DFT (r2SCAN) gives cubic BaBiO3 in Fm-3m an average volume per atom of 16.8 Å³ per atom. Experiment gives it a volume of 16.90 Å³/atom (diffraction).
DFT (PBEsol) predicts that rhombohedral NbGe2Sb in R3m, No. 160 has an average volume per atom of 20.1 Å³ per atom.
SevenNet-0 (machine-learned potential) predicts that cubic TaSe2 in Pa-3, No. 205 has an average volume per atom of 21.9 Å³ per atom. Measurements on TaSe2 (P63/mmc) find a volume of 21.58 Å³/atom (diffraction).
DFT (PBEsol) predicts that tetragonal CuLi2NaO2 in I4mm, No. 107 (-1.5% isotropic strain within the (001) plane) has an average volume per atom of 11.4 Å³ per atom.
DFT (PBEsol) predicts that InAlO3 in P63/mmc (+1% biaxial strain in the (0001) plane) has an average volume per atom of 11.0 Å³ per atom.
DFT (r2SCAN) predicts that trigonal Nb6CN2 in P-3m1, No. 164 (-3% isotropic strain within the (0001) plane) has an average volume per atom of 13.4 Å³ per atom.
DFT (PBE) gives tetragonal Al4NiPd in P4/mmm, No. 123 an average volume per atom of 16.5 Å³ per atom.
PET-MAD-S 1.6 (machine-learned potential) gives rhombohedral WHf4C5 in R-3m, No. 166 an average volume per atom of 12.0 Å³ per atom.
DFT (PBEsol) gives monoclinic Cu3Pt in C2/m, No. 12 an average volume per atom of 12.4 Å³ per atom.
rigid-ion Morse (force field) predicts that rhombohedral SnZnO3 in R32, No. 155 (-1.2% isotropic strain within the (0001) plane) has an average volume per atom of 11.0 Å³ per atom.
DFT (PBE) gives tetragonal TaBiCa3O7 in I4mm, No. 107 an average volume per atom of 17.5 Å³ per atom.
SCAN gives rhombohedral SnSi3 in R3m, No. 160 (uniaxially strained by +1.5% along [0001]) an average volume per atom of 23.6 Å³ per atom.
DFT (r2SCAN) predicts that trigonal Zn3Hg3STe5 in P3m1, No. 156 has an average volume per atom of 30.4 Å³ per atom.
PET-OMat-S (machine-learned potential) predicts that cubic IrSi in P2_13, No. 198 has an average volume per atom of 13.6 Å³ per atom. Experiment gives IrSi (Pnma) a volume of 13.99 Å³/atom (diffraction).
DFT (PBE) gives tetragonal PbMgO2 in P4mm, No. 99 (pressure: 3 GPa) an average volume per atom of 16.2 Å³ per atom.
DFT (PBE) predicts that cubic MoWO6 in Fm-3m, No. 225 (-1.2% isotropic strain within the (001) plane) has an average volume per atom of 13.7 Å³ per atom.
SevenNet-0 (machine-learned potential) predicts that trigonal CSnO4 in P-3m1, No. 164 (pressure: 2 GPa) has an average volume per atom of 17.8 Å³ per atom.
DFT (PBEsol) predicts that orthorhombic TaOS in Pmn2_1, No. 31 has an average volume per atom of 15.3 Å³ per atom.
DFT (LDA) predicts that orthorhombic SnPbSbF in Amm2, No. 38 has an average volume per atom of 24.9 Å³ per atom.
MACE-MPA-0 (machine-learned potential) predicts that tetragonal InCu2ScS4 in I-4, No. 82 (+0.75% isotropic strain within the (100) plane) has an average volume per atom of 21.7 Å³ per atom.
DFT (PBE) gives tetragonal AlAgPtIr in P4mm, No. 99 an average volume per atom of 15.5 Å³ per atom.
PET-MAD-S 1.6 (machine-learned potential) predicts that triclinic Sc3LuLa4O12 in P-1, No. 2 (uniaxially strained by +2% along [001]) has an average volume per atom of 13.7 Å³ per atom.
DFT (LDA) gives hexagonal MoTiS2Te2 in P-6m2, No. 187 (+1.5% isotropic strain within the (0001) plane) an average volume per atom of 21.0 Å³ per atom.
MACE-MPA-0 (machine-learned potential) predicts that hexagonal Hg2Na2CS in P-6m2, No. 187 (remark: doubtful: it relaxed to a cell whose proportions differ from the given one's by over 8%) has an average volume per atom of 21.3 Å³ per atom.
SevenNet-l3i5 (machine-learned potential) gives Cu2HgSnSe4 in I-4 an average volume per atom of 25.5 Å³ per atom. Measurements on Cu2HgSnSe4 (I-42m) find a volume of 24.25 Å³/atom (diffraction).
r²SCAN+rVV10 gives trigonal AlPbSiH in P3m1, No. 156 an average volume per atom of 18.6 Å³ per atom.
PET-OMAD-S (machine-learned potential) predicts that trigonal Si2CGe in P3m1, No. 156 (pressure: 8 GPa) has an average volume per atom of 13.5 Å³ per atom.
DFT (r2SCAN) gives rock-salt CsCl in Fm-3m an average volume per atom of 43.0 Å³ per atom. In the lab, it shows a volume of 43.24 Å³/atom (diffraction).
DFT (LDA) gives rock-salt ZnO in Fm-3m an average volume per atom of 9.4 Å³ per atom. Measurements on ZnO (P63mc) find a volume of 11.90 Å³/atom (293 K, diffraction).
DFT (PBEsol) gives Al6S7 in P21/m an average volume per atom of 17.8 Å³ per atom.
DFT (r2SCAN) predicts that orthorhombic BaSi in Cmcm, No. 63 has an average volume per atom of 31.6 Å³ per atom. As measured, it has a volume of 30.97 Å³/atom (diffraction).
rVV10 gives hexagonal HfTe2 in P6_3/mmc, No. 194 an average volume per atom of 31.6 Å³ per atom.